DFT results

According to DFT-r2SCAN, HgCu2Sr2O2Se2 in #139 has a cell volume per atom of 19 Å³ per atom.
At the SCAN level, HfBaAs2O8 in #164 shows a harmonic mean of the directional hole effective masses of 1.933 m_e and a 50th-percentile optical transition energy of 10.22 eV.
At the PET-OMat-S (machine-learned potential) level, Al4RhIr2 in #166 shows an E_form of -0.9 eV atom⁻¹.
At the SevenNet-l3i5 (machine-learned potential) level, InPd2Li in #225 (at the lattice parameters of ZrPd2In) shows an elastic stiffness constant C11 of 41.50 GPa, an elastic stiffness constant C12 of 51.05 GPa and an elastic stiffness constant C44 of 21.36 GPa.
At the DFT-r2SCAN level, Sc2AuAl in P4/mmm (on the lattice of Sc2AuIn) shows a bulk elastic modulus of 68 GPa.
At the rVV10 level, C10H24P2O4 in #12 (-2% axial strain in the [001] direction) shows a cell volume per atom of 9 Å³ per atom.
According to PET-OMat-S (machine-learned potential), HgBe2CdSe4 in #121 has an elastic stiffness constant C44 of 33.85 GPa, a Poisson's ratio (Hill) of 0.298, a longitudinal sound velocity v_l (polycrystalline) of 3.939 km s⁻¹, a shear sound speed (polycrystalline) of 2.113 km s⁻¹ and a Debye temperature from elastic wave velocities of 246.6 K.
At the SG4 level, BaLi2SiSe4 in #121 shows an E_form of -1.2 eV atom⁻¹.
At the DFT (LDA) level, MnFePd2Ni4 in P4/mmm shows a DOS near E_F (about ±0.2 eV) of 0.757 states/eV per atom, a spin polarisation near the Fermi level of -35.59 % and a highest spin moment of any atom of 3.302 Bohr magnetons.
According to rMS-RPBEl, Ti2Ta2Se7Te in Pm (-3% biaxial strain in the (001) plane, other dimensions held) has a calculated band gap of 0.0 eV.
According to HISS, RuN3O3Br in #186 (at the lattice parameters of FeN3O3Br) has a calculated band gap of 2.5 eV.
According to r2SCAN+SOC, Mo2As3 in #12 (-0.8% equibiaxial strain in (001)) has a DOS near E_F (about ±0.2 eV) of 0.372 states/eV per atom.
At the DFT-PBEsol level, GaSc5P6 in #123 shows an E_form of -1.2 eV atom⁻¹.
At the DFT-r2SCAN level, Nb11Hf in #71 shows a cell volume per atom of 18 Å³ per atom.
When UAsS (P4/nmm) is measured, the saturation moment per atom is 0.39 μB (4.2 K, spontaneous moment from easy-axis magnetisation). According to DFT (LDA), UAsS in #139 has a net spin moment of 0.7 μB per atom.
In the lab, V2CuO6 (P-1) shows an ordered moment of 0.7 μB (triclinic, for Cu, 0 K, powder neutron diffraction with NMR extrapolation). According to DFT-r2SCAN, V2CuO6 in #2 has a highest spin moment of any atom of 0.633 Bohr magnetons.
According to OFR2, PtAgKF6 in #149 (+1% equibiaxial strain in (0001)) has a strain energy of 0.451 meV atom⁻¹ and a ⟨σ_∥⟩ (tension positive) of 0.607 GPa.
According to DFT-r2SCAN, MgSnCl6 in P312 has a cell volume per atom of 23 Å³ per atom.
At the M05-2X level, SiSn in #82 (+1.6% (001) biaxial strain, out-of-plane dimension fixed) shows a calculated band gap of 2.6 eV.
According to BEEF-vdW, GeSi5 in #13 (+3% (001) biaxial strain, out-of-plane dimension fixed) has an electron effective mass of 0.28 m_e.
According to DFT-HSE06, wurtzite-derived Zn2PN3 (under uniaxial strain of +2.4% in the [100] direction, other dimensions fixed) (remark: doubtful) has a harmonic mean of the directional hole effective masses of 0.832 m_e.
According to rigid-ion Morse (force field), SnSi2O6 in C222 (C222 order with 33% unlike pairs) has a configurational energy relative to the ordered C222 structure containing 67% unlike pairs of 30.70 meV atom⁻¹.
At the DFT (LDA) level, SiCl4 in I-43m (at 1.5 GPa) shows a harmonic mean of the directional hole effective masses of 1.333 m_e.
According to DFT-PBEsol, ZnPbS2 in #156 (at 2 GPa) has a cell volume per atom of 24 Å³ per atom.